First-principles data

According to vdW-DF-C09, a (111)-oriented surface of cuprite-type Ag₂O (Pn-3m) (10.7 Å thick film) has a theoretical bandgap of 0.5 eV. Experimentally, bulk Ag2O (Pn-3m) has a band gap of 1.2 eV (approximate value). According to PBE+D3, beta-Si3N4 (P63/m) has a theoretical bandgap of 4.3 eV. Measurements on Si3N4 (amorphous) find a band gap of 5.0 eV (298 K). At the DFT (PBEsol) level, LiTaO₃ (C2/m) shows a theoretical bandgap of 4.2 eV. Experiment gives LiTaO3 (R3c) a band gap of 4.8 eV (powder, UV-vis diffuse reflectance). At the DFT (PBEsol) level, a (100)-oriented surface of D022 NbNi₃ (5.4 Å thick film) shows a theoretical bandgap of 0.0 eV. At the r2SCAN meta-GGA level, the (11-20) surface of Si3C (R3m) (6.6 Å film) shows a theoretical bandgap of 0.0 eV. According to RPBE, NiMn (R-3m) (remark: doubtful) has a theoretical bandgap of 0.0 eV. In experiments on NiMn (L1_0, P4/mmm), the band gap is 0 eV (a metal, no gap). According to DFT (PBE), a (0001)-oriented surface of α-Al₂O₃ (10.8 Å thick film) has a theoretical bandgap of 4.9 eV. Measurements on bulk Al2O3 (α (sapphire), R-3c) find a band gap of 8.8 eV. At the r²SCAN+rVV10 level, a 2D sheet of WReS₃Te (P2₁/m) (2-layer-thick film) shows a theoretical bandgap of 0.0 eV. At the DFT-LDA level, TaN (P-62m) shows a theoretical bandgap of 0.0 eV. When it is measured, the band gap is 0 eV (ε, hexagonal, a metal, no gap). According to DFT (PBEsol), a (101)-oriented surface of LaMn₂Ge₂ (I4/mmm) (7.6 Å thick film) has a theoretical bandgap of 0.0 eV. According to DFT (PBEsol), a (0001)-oriented surface of β-Sn₃N₄ (8.6 Å thick film) (remark: doubtful: the gap is so narrow that the bands may be crossed or inverted) has a theoretical bandgap of 0.0 eV. Experimentally, bulk Sn3N4 (γ, spinel, Fd-3m) has a band gap of 1.6 eV (direct, approximate). According to HSE06@PBE, InAl₂GaO₆ (R3) has a theoretical bandgap of 5.0 eV. According to DFT-LDA, a (100)-oriented surface of Mn₂Fe₃ (C2/m) (3.5 Å thick film) (remark: doubtful) has a theoretical bandgap of 0.0 eV. According to DFT-LDA, a (11-20)-oriented surface of TiWC (P3m1) (7.5 Å thick film) has a theoretical bandgap of 0.0 eV. According to HSE06 hybrid DFT, the (11-20) surface of ScAlN2 (P3m1) (8.3 Å film) has a theoretical bandgap of 3.1 eV. According to DFT (PBE), ScGaAl₂SiO₈ (Cm) has a theoretical bandgap of 3.5 eV.